Formula & Space group & Case & Functional & Remark & Result & observed \\
\hline
tetragonal TaWPd2 & P4mm, tetragonal & - & PET-MAD-S 1.6 (machine-learned potential) & without LO-TO splitting & highest optical phonon frequency at Γ 182 cm-1 & - \\
orthorhombic BaMoO4 & Cmcm, orthorhombic & - & PBEsol & - & G_Hill 14.08 GPa; Young's modulus (Voigt–Reuss–Hill average) 37.85 GPa; Poisson's ratio (Hill) 0.344; longitudinal sound speed in the polycrystalline material 3.666 km/s; polycrystalline transverse sound velocity 1.789 km/s & - \\
monoclinic Ag2Sb & C2/c, monoclinic & - & r2SCAN & - & Debye temperature derived from elastic moduli 98.96 K & - \\
MnGaGe & P4/nmm & -0.8% uniaxial strain along [100] & LDA+SOC & - & net magnetic moment μ 0.67 μ_B/atom & unstrained MnGaGe (P4/nmm): saturation moment per atom 0.5533 μB (4.2 K, saturation magnetization) \\
orthorhombic Ga2InNSb2 & Imm2, orthorhombic & - & mBEEF & - & formation energy -0.08 eV atom⁻¹ & - \\
rhombohedral Sc2ZnGeO6 & R-3, rhombohedral & - & SevenNet-0 (machine-learned potential) & without LO-TO splitting & highest optical phonon frequency at Γ 652 cm-1 & - \\
orthorhombic Cd2HgSeTe2 & Imm2, orthorhombic & - & HSE06 & - & calculated minimum direct band gap 0.849 eV & - \\
monoclinic NaBaBO3 & C2/m, monoclinic & - & PBEsol & - & calculated minimum direct band gap 3.857 eV & - \\
trigonal SrLaAg2Sn2 & P-3m1, trigonal & - & r2SCAN & - & mean atomic volume 27.8 Å³/atom & - \\
frankdicksonite (BaF2) & - & ε_biax = +1.6% in the (110) plane, all other strains zero & PBEsol+D3 & - & calculated minimum direct band gap 6.551 eV & unstrained BaF2 (fluorite, Fm-3m): smallest direct gap 11.0 eV (single crystal, Γ15-Γ1 interband transition, above exciton peak, reflection spectra) \\
monoclinic Cs3KRb2Au3Cl3 & Cm, monoclinic & - & r2SCAN+D4 & - & formation energy -1.23 eV atom⁻¹ & - \\
monoclinic La2AgAuO6 & Pm, monoclinic & - & PBEsol & - & mean atomic volume 14.8 Å³/atom & - \\
orthorhombic Re5Ga & Cmmm, orthorhombic & - & LDA (VWN) & - & calculated band gap 0.00 eV & - \\
rhombohedral W2Co3Cu & R-3m, rhombohedral & same cell size and shape as Nb2Co3Cu & HSEsol & - & calculated band gap 0.00 eV & - \\
hexagonal CsYO2 & P6_3/mmc, hexagonal & - & r2SCAN & - & wavenumber of the lowest-lying optical phonon at the Brillouin zone centre (negative if imaginary) 45.09 cm-1; direction-averaged lattice contribution to the thermal conductivity at 300 K 7.796 W m⁻¹ K⁻¹; κ_L perpendicular to c at 300 K 8.610 W m⁻¹ K⁻¹; κ_L along the c axis at 300 K 6.168 W m⁻¹ K⁻¹; average lattice thermal conductivity of the isotopically pure crystal at 300 K 7.798 W m⁻¹ K⁻¹ & - \\
orthorhombic RhCu2 & Immm, orthorhombic & - & WC & doubtful: it includes the strain energy of another functional's geometry & formation energy 0.11 eV atom⁻¹ & - \\
2H-GaS & - & uniaxial strain ∥ [11-20]: +2% & HSE06+D3 & - & calculated band gap 2.34 eV & unstrained GaS (P63/mmc): band gap 2.53 eV \\
BNbO4 & F-43m & - & PBEsol & - & mean atomic volume 18.3 Å³/atom & BNbO4 (I41/amd): volume 8.81 Å³/atom (diffraction) \\
hexagonal TiAg3 & P6_3/mmc, hexagonal & (0001) plane strained biaxially by +1% & r2SCAN-L & doubtful & mean in-plane stress σ_∥ (positive = tensile) 1.834 GPa & - \\
monoclinic Hf4S5Te3 & Pm, monoclinic & uniaxial strain ∥ [100]: +1.6% & HSE06+D3(BJ) & - & elastic strain energy 2.101 meV/atom; uniaxial stress (+ tensile, − compressive) 1.774 GPa & - \\
Bi2O2Se & Immm & on the lattice of Bi2O2S & PBEsol & - & nearest-neighbor distance averaged over all atoms 2.473 Å; average distance from the Se site to its 20 nearest neighbors 3.458 Å & - \\
In3AlN4 & Pm & - & PBEsol & - & calculated band gap 0.36 eV & - \\
W4AlGe & I422 & - & HSE06 & without LO-TO splitting & highest optical phonon frequency at Γ 480 cm-1 & - \\
hexagonal NaAlPH & P6_3mc, hexagonal & under 7.5 GPa & PBEsol & - & low-frequency dielectric constant 9.0 & - \\